Calculations on Sn5ZnO6 (Pmm2, orthorhombic) with vdW-DF yield an average electron effective mass of 0.44 m₀. Calculations on a CuInTe2(110) slab (I-42d, tetragonal) (4.5 Å slab) with PBE yield a computed band gap E_g of 0.93 eV. Experiment gives bulk CuInTe2 (chalcopyrite, I-42d) a band gap of 0.95 eV (298 K). Calculations on TaNb2N3 (P-62m, hexagonal) with PBEsol yield a DOS within ~0.4 eV of E_F of 0.201 states/eV per atom. Calculations on a sheet of 3R-MoSe2 (R3m) (2 layers) with r2SCAN+rVV10 (remark: doubtful) yield an ionisation energy of 5.29 eV. Calculations on WGeSi (Cm) with optB88-vdW yield a DOS within ~0.4 eV of E_F of 0.193 states/eV per atom. Calculations on the point defect C_{N} (next to 1 Ti and 5 Zr) in Zr2Ti3N5 (I4/mmm, tetragonal) (10% C doping) with r²SCAN yield a DOS within ~0.4 eV of E_F of 0.392 states/eV per atom. With PET-MAD-S 1.6 (machine-learned potential), we obtain for the point defect P_{C} in V2AlC MAX phase (P63/mmc, hexagonal) (site fraction 1/8) an energy of substitution of 1.96 eV. With LDA, we obtain for TiFe (R-3m, rhombohedral) a DOS within ~0.4 eV of E_F of 0.422 states/eV per atom. Calculations on the point defect As_{Se} (site 3 of 4) in Hf2ZrS2Se4 (P3m1, trigonal) (site fraction 1/16) with PBE+D3(BJ) (remark: doubtful: the moment doesn't fit the electron count, so bands are partly filled on this k-mesh) yield a total spin moment per cell of 0.627 μ_B and a maximum atom-resolved spin moment of 0.093 μ_B. Calculations on a (100)-oriented surface of argutite (GeO2) (8.9 Å slab) with WC yield an electron affinity (EA) of 6.50 eV. Calculations on a w-BN(11-20) slab (7.7 Å slab) with PBE yield a surface energy σ of 2.17 J m-2. With PBEsol, we obtain for a HfMoN2(11-20) slab (P-6m2, hexagonal) (7.3 Å slab) a surface energy σ of 2.44 J m-2. Calculations on the point defect In_{Ta} in TaWS2Se2 (P-6m2, hexagonal) (site fraction 1/4) with PBE+D3(BJ) yield an energy of substitution of 3.95 eV. With PBE, we obtain for a ZrWC2(11-20) slab (P-6m2, hexagonal) (7.6 Å slab) a vacuum work function of 3.42 eV. With PBEsol, we obtain for a rutile SnO2(001) slab (8.0 Å slab) an average distance from each atom to its closest neighbor of 2.008 Å, a film thickness measured between the outermost atomic centers of 6.658 Å and a closest atom–atom distance of 1.968 Å. With r2SCAN+rVV10, we obtain for an oP10-FeB4(010) slab (5.3 Å slab) (remark: doubtful: it includes the strain energy of another functional's geometry) a surface energy σ of 4.09 J m-2. With rev-vdW-DF2, we obtain for a sheet of alpha-SnSe (Pnma) (1 layer) an electron affinity (EA) of 3.50 eV. When SnSe (orthorhombic (GeS-type, Pnma)) is measured, the electron affinity is 4.03 eV ((100) face, photoemission plus optical absorption). With PBEsol, we obtain for MnAsPO6 (P312, trigonal) a mean atomic volume of 9.9 A^3/atom. With r²SCAN, we obtain for the neutral point defect O_{i} in HfTiO4 (Pmc21, orthorhombic) (24-atom simulation cell, with respect to the elemental phases) a defect formation enthalpy ΔH_f of 0.71 eV. With PBEsol, we obtain for the point defect Zn_{Ga} in In2GaAlSb4 (Pmm2, orthorhombic) (site fraction 1/4) an a of 4.444 Å, a lattice parameter b of 8.927 Å, a unit-cell parameter c of 6.351 Å, a doped-site bond distance d_avg, averaged over the 4 nearest neighbours of 2.630 Å and a change in cell volume per atom of -0.427 %. With PBEsol, we obtain for TaNbO5 (Pmn21) a mean atomic volume of 13.8 A^3/atom. Calculations on As substituting for O (1-fold site) in CSiO4 (I41md) (1 in 16) with r²SCAN yield a total spin moment per cell of 1 μ_B and a maximum atom-resolved spin moment of 0.287 μ_B. Calculations on a sheet of Janus PtSSe (2-layer stack) with PBEsol (remark: doubtful) yield an electron affinity (EA) of 5.21 eV. Calculations on Al2AsSb (Cm, monoclinic) with MACE-MPA-0+D3(BJ) (machine-learned potential) yield a bulk elastic modulus of 70 GPa. Calculations on Sc2AlN3 (I4/mmm) with PBE yield an a of 3.125 Å, a unit-cell parameter c of 13.07 Å, a ρ_calc of 4.135 g cm⁻³, an average distance from each atom to its closest neighbor of 2.103 Å and a closest atom–atom distance of 2.083 Å. With PBE, we obtain for a PtSn4(001) slab (Ccce, orthorhombic) (9.8 Å slab) an average distance from each atom to its closest neighbor of 2.728 Å, a film thickness measured between the outermost atomic centers of 8.810 Å and a closest atom–atom distance of 2.686 Å. With PBE+D3(BJ), we obtain for the point defect Sb_{Se} in SnSSe (P63mc, hexagonal) (ε_biaxial = +1.6%, strain plane (0001) in the ordered-cell basis, Sb doping level 25%) (remark: doubtful) a unit-cell parameter c of 11.60 Å. Calculations on the point defect S_{N} in Ge3N4 (I-43d, cubic) (site fraction 1/16) with LAK yield a computed largest gap near E_F of 2.011 eV and a computed energy gap between occupied and unoccupied states of 0.000 eV. Calculations on the (110) surface of HfTiSi4 (F222) (8.5 Å film) with PBEsol yield a vacuum work function of 4.17 eV. With PBE, we obtain for the point defect Y_{Nd} in LaNdH6 (R-3m, rhombohedral) (site fraction 1/4) (remark: doubtful) a DOS within ~0.4 eV of E_F of 0.232 states/eV per atom and a spin polarization near the Fermi level of 88.77 %. Calculations on the neutral point defect Ti_{i} in TiSiO4 (I-4m2, tetragonal) (biaxially strained by -1.5% in the (001) plane (ordered-cell indices), supercell of 24 atoms) with PBE yield a total spin moment per cell of 2 μ_B. With PBEsol, we obtain for the point defect Fe_{Al} (7-fold site) in EuGaAl2As (P3m1, trigonal) (site fraction 1/12) a total spin moment per cell of 43.55 μ_B and a maximum atom-resolved spin moment of 6.681 μ_B.